Ir$_{2}$MgMo in P4/mmm / PET-MAD-S 1.6 (machine-learned potential) / V/N: 14.8 Å³ per atom
Ba$_{3}$MnO$_{6}$Sb$_{2}$ in P-3m1, at 3 GPa / DFT (PBEsol) / V/N: 16.1 Å³ per atom
BInNSb in P3m1 / r2SCAN meta-GGA / V/N: 17.3 Å³ per atom
Al$_{5}$Cu$_{4}$Ir in P4/mmm / r2SCAN meta-GGA / V/N: 13.1 Å³ per atom
Cu$_{2}$HfP$_{2}$ in P-3m1, (0001) in-plane biaxial strain of -1.5% / TM / V/N: 14.6 Å³ per atom
AgAsCu2Te4 in I-42m / SG4 / V/N: 27.1 Å³ per atom
tetragonal zinc orthotitanate / r2SCAN meta-GGA / V/N: 10.8 Å³ per atom [experimental value: volume 10.81 Å³/atom (diffraction)]
carbon dioxide in P4$_{2}$/mnm, at 6 GPa / rVV10 / V/N: 10.7 Å³ per atom [experimental value: CO2 (Pa-3) at ambient pressure: volume 14.82 Å³/atom (150 K, diffraction)]
S$_{7}$TeW$_{3}$Zr in P3m1, at 4 GPa / GFN1-xTB (tight binding) / V/N: 17.3 Å³ per atom
Hf$_{2}$PdSbTi$_{4}$ in Pm / DFT (PBEsol) / V/N: 17.6 Å³ per atom
Sr4GaSi3 in Pmm2 / DFT (PBEsol) / V/N: 27.7 Å³ per atom
Cd$_{5}$FeY in P4/mmm / r2SCAN meta-GGA (remark: not the ground state) / V/N: 22.4 Å³ per atom
S$_{6}$TiW$_{2}$ in P-6m2 / r2SCAN+D3(BJ) / V/N: 18.8 Å³ per atom
AgPt in Pmmn / mBEEF / V/N: 15.8 Å³ per atom
Nb$_{6}$V in R-3, (0001) in-plane biaxial strain of +0.75% / r2SCAN meta-GGA / V/N: 17.4 Å³ per atom
MoNbReSe$_{8}$W in Pmm2, (010) in-plane biaxial strain of -0.75% / GFN1-xTB (tight binding) / V/N: 18.1 Å³ per atom